First-principles data

[optPBE-vdW] monoclinic Pt3Si, Ag on the Pt site (site 2 of 3), on 1 of 24 sublattice sites (remark: doubtful: it includes the strain energy of another functional's geometry): ΔE_sub = 0.9 eV
[PBEsol] Si2Se, neutral Si-on-Se antisite in a sheet, 24-atom host supercell: ionization potential = 4.9 eV
[PET-OMat-S (machine-learned potential)] Ca2Pd3 (space group Cmce): softest optical mode frequency at q = 0 (negative if unstable) = 28.54 1/cm
[r²SCAN] alumina (Al2O3) (space group P2_1/c), (010) facet, d_slab = 6.0 Å: calculated direct gap E_g,dir = 4.541 eV; vs lab value: bulk Al2O3 (sapphire, R-3c): band gap = 9.0 eV
[HISS] U2SbN2 (space group I4/mmm), (101) facet, d_slab = 7.3 Å (remark: doubtful): CBM depth below vacuum = 2.0 eV
[mBEEF] CaSc4Zn5 (space group P4/mmm), (101) facet, d_slab = 9.9 Å: E_vac − E_F = 3.5 eV
[HSE06+D3] VCdI4 (space group C2/m), isolated sheet, thickness of 2 layers: magnetic moment = 0.5 Bohr magnetons per atom
[BLYP] Ba2SrAg (space group Pnma): electronic density of states near the Fermi level (within about 0.4 eV) = 1.045 states/eV per atom
[PBEsol] Nb4AlC3 (space group P6_3/mmc), Fe on the Al site, x_Fe = 25%: electronic density of states near the Fermi level (within about 0.4 eV) = 0.366 states/eV per atom, spin polarization ratio near the Fermi energy = -5.95 %, M_tot per cell = 1.334 μB, largest local magnetic moment (spin contribution) = 1.538 μB
[r2SCAN+rVV10] V2WFe (space group Fm-3m), (110) facet, d_slab = 6.2 Å (remark: doubtful): magnetic moment = 0.1 Bohr magnetons per atom
[vdW-DF2] Ta2Fe3Co, film, in (10-10) orientation,, thickness t ≈ 12 Å (ordered-cell indices), Mo substitution at the outermost Fe sites: electronic density of states near the Fermi level (within about 0.2 eV) = 1.295 states/eV per atom, spin polarization ratio near the Fermi energy = -4.03 %, largest local magnetic moment (spin contribution) = 1.381 μB
[optPBE-vdW] MnGa4 (space group R-3m), Fe on the Ga site, on 1 of 24 sublattice sites: electronic density of states near the Fermi level (within about 0.4 eV) = 0.370 states/eV per atom, spin polarization ratio near the Fermi energy = -3.72 %, M_tot per cell = 2.067 μB, largest local magnetic moment (spin contribution) = 2.083 μB
[PBEsol] HfVO4 (space group P2/c) (remark: without LO-TO splitting): highest optical phonon frequency at Γ = 779 1/cm
[PET-MAD-S 1.6 (machine-learned potential)] MgZr2ScRu2 (space group I4mm): mean atomic volume = 19 A^3/atom
[PET-OMat-S (machine-learned potential)] Cu2CoSiO5 (space group C2/m): G_Hill = 37.25 GPa, Young's modulus (Voigt–Reuss–Hill average) = 100.2 GPa, ν_H = 0.345, longitudinal sound speed in the polycrystalline material = 5.846 km s⁻¹, speed of sound (shear waves, polycrystal) = 2.841 km s⁻¹, elastic Debye temperature θ_D = 418.0 K
[HSE06] ZrTi4Ir (space group C2/m), Mo on the Ti site (13-fold site), on 1 of 24 sublattice sites: ΔE_sub = 0.0 eV
[BLYP+U+SOC] monoclinic nickel tungstate (remark: not the ground state): largest local magnetic moment (spin contribution) = 1.753 μB, maximum absolute site-resolved orbital moment m_orb = 0.151 μB; vs lab value: ordered moment = 2.25 μB (for Ni, by neutron diffraction, on a single crystal)
[r2SCAN+D3(BJ)] Cs2CuAuCl6 (space group I4/mmm), Se on the Cl site (next to 1 Au), on 1 of 18 sublattice sites: ΔE_sub = 2.1 eV
[PBEsol] MgAlGaSnAs4 (space group I-4): heat of formation = -0.3 eV per atom
[r²SCAN] Pd3Au3Ag3In5Sn (space group R3): calculated energy gap = 0.0 eV
[PBEsol] SrV3O8 (space group C2/m), (100) surface, 4.3 Å film: γ_surf = 1.5 J m⁻²
[N12] Li14Cu2O9 (space group P-3): electronic density of states near the Fermi level (within about 0.4 eV) = 0.395 states/eV per atom, spin polarization ratio near the Fermi energy = -60.93 %, largest local magnetic moment (spin contribution) = 0.474 μB
[PBEsol] Fe3As (space group Pm-3n), Al on the As site, on 1 of 8 sublattice sites: electronic density of states near the Fermi level (within about 0.4 eV) = 0.693 states/eV per atom, spin polarization ratio near the Fermi energy = -25.85 %, largest local magnetic moment (spin contribution) = 2.297 μB
[r²SCAN] Sr3TaGa2O9 (space group P-3m1), Ge substituting for Ga, 1 in 4: lattice parameter along the a axis = 5.528 angstrom, unit-cell parameter c = 6.817 angstrom, average nearest-neighbor distance at the 6-coordinate dopant site = 1.902 angstrom, lattice volume change on a per-atom basis = -1.325 %
[HSE06] BaCuBi (space group I4_1md), (110) facet, d_slab = 5.0 Å (remark: doubtful: it includes the strain energy of another functional's geometry): γ_surf = 0.5 J m⁻²
[PBEsol] Cu2SiSe4 (space group I-42m): softest optical mode frequency at q = 0 (negative if unstable) = 71.30 1/cm
[HSE06] yttrium hexaboride (YB6) (space group Pm-3m), (110) facet, d_slab = 14.4 Å: calculated energy gap = 0.0 eV
[PBEsol] Pb3S2Te (space group C2/c), (010) surface, 6.5 Å film: E_vac − E_F = 4.4 eV
[r2SCAN+D3(BJ)] Ba3Rh4Sn4 (space group I-42m): electronic density of states near the Fermi level (within about 0.4 eV) = 0.514 states/eV per atom
[HSE06] NaAsS2 (space group C2/c), (001) facet, d_slab = 8.2 Å: mean NN distance = 2.390 angstrom, vertical distance between the film's topmost and bottommost nuclei = 5.838 angstrom, minimum interatomic distance = 2.172 angstrom
[r²SCAN] C49-titanium disilicide, Cd on the Si site (12-fold site), on 1 of 20 sublattice sites: lattice parameter along the a axis = 3.551 angstrom, lattice parameter b = 13.58 angstrom, unit-cell parameter c = 3.603 angstrom, average nearest-neighbor distance at the 12-coordinate dopant site = 2.821 angstrom, lattice volume change on a per-atom basis = 2.043 %
[DD-r2SCANH] silver aluminum selenide (AgAlSe2) (space group P-4m2), Ga on the Al site, on 1 of 8 sublattice sites: calculated widest DOS gap near the Fermi level E_F = 2.113 eV, calculated energy gap between occupied and unoccupied states = 2.113 eV; vs lab value: undoped AgAlSe2 (chalcopyrite, I-42d): band gap = 2.55 eV